In the lab, GeTe (Fm-3m) at ambient pressure shows a volume of 27.27 Å³/atom (diffraction). DFT (LDA) gives rock-salt GeTe (Fm$\bar{3}$m) (external pressure of 4 GPa) an atomic volume of 23.5 Å³ per atom.

DFT (r2SCAN) gives Hg$_3$Cd$_3$S$_5$Se (P3m1) ((0001)-plane biaxial strain: -1%) a calculated VBM–CBM gap of 0.33 eV.

PW91 gives Bi$_2$Pt (P31m) ((0001)-plane biaxial strain: +2.4%) a density of electronic states g(E) within roughly 0.2 eV on either side of the Fermi level of 0.503 states/eV per atom.

DFT (r2SCAN) gives 14H-SiC (P3m1) (-0.8% [1$\bar{1}$00] uniaxial strain) an average transverse strain of 0.111 %.

DFT (LDA) predicts that CuInSSe (I212121) (-3% biaxial strain in the (001) plane) has a length of lattice vector a of 5.393 angstrom, a b lattice parameter of 5.407 angstrom, a unit cell dimension c of 11.68 angstrom, a density ρ of 5.644 g cm⁻³, an average distance from each atom to its closest neighbor of 2.327 angstrom and a shortest Se–neighbor distance in the first coordination shell of 2.381 angstrom.

revPBE+D3 predicts that an atomically thin sheet of InBiSe$_2$Te (in-plane strain: +1%, biaxial) (remark: doubtful) has an ionization potential (IP) of 5.74 eV.

SevenNet-l3i5 (machine-learned potential) predicts that KBiF4 (R-3m) (remark: without LO-TO splitting) has a highest Γ-point phonon frequency of 418 cm-1.

DFT (PBEsol) gives Cs2AgLaCl6 (Fm-3m) a density ρ of 3.807 g cm⁻³, an average distance from each atom to its closest neighbor of 2.909 angstrom, a length of lattice vector a of 10.82 angstrom and a ⟨d$_{NN}$⟩ (La site, 6-fold coordination) of 2.737 angstrom.

TPSS gives NiFe$_2$Ru (P4/mmm) a net magnetization of 1.76 μ_B/atom.

DFT (PBEsol) gives Al$_4$AsN$_3$ (Cm) a density of electronic states g(E) within roughly 0.2 eV on either side of the Fermi level of 0.065 states/eV per atom.

In experiments on HfTiO4 (orthorhombic alpha-PbO2 type, disordered, Pbcn), the formation enthalpy is -2034 kJ/mol, or -3.513 eV/atom (powder, 298 K, oxide-melt solution calorimetry with tabulated oxide enthalpies). SevenNet-0 (machine-learned potential) predicts that ordered Hf$_{0.5}$Ti$_{0.5}$O$_2$ (P4/mmm) has an E$_{form}$ of -3.17 eV per atom.

RPBE gives Cd4SSe3 (Cm) (+3% uniaxial strain along [010]) an atomic volume of 29.8 Å³ per atom.

GFN1-xTB (tight binding) gives TaSi3CGe3 (Cm) a density of electronic states g(E) within roughly 0.2 eV on either side of the Fermi level of 0.748 states/eV per atom, a G$_{Hill}$ of 20.46 GPa and an E$_{Hill}$ of 56.74 GPa.

DFT (PBE) predicts that cubic double perovskite La2MnCoO6 (Fm-3m) has an atomic volume of 11.6 Å³ per atom.

DFT (r2SCAN) predicts that B$_2$NAs (Cmm2) (remark: doubtful: it includes the strain energy of another functional's geometry) has an E$_{form}$ of 0.00 eV per atom.

DFT (PBE) predicts that AgMn (R$\bar{3}$m) (cell parameters taken from MnCu) has a density of electronic states g(E) within roughly 0.2 eV on either side of the Fermi level of 1.064 states/eV per atom, a Fermi-surface average of v$_F$ of 3.690 10⁵ m/s, a spin polarization around the Fermi energy of 8.63 % and a maximum spin magnetic moment on a single atom of 2.126 μ_B.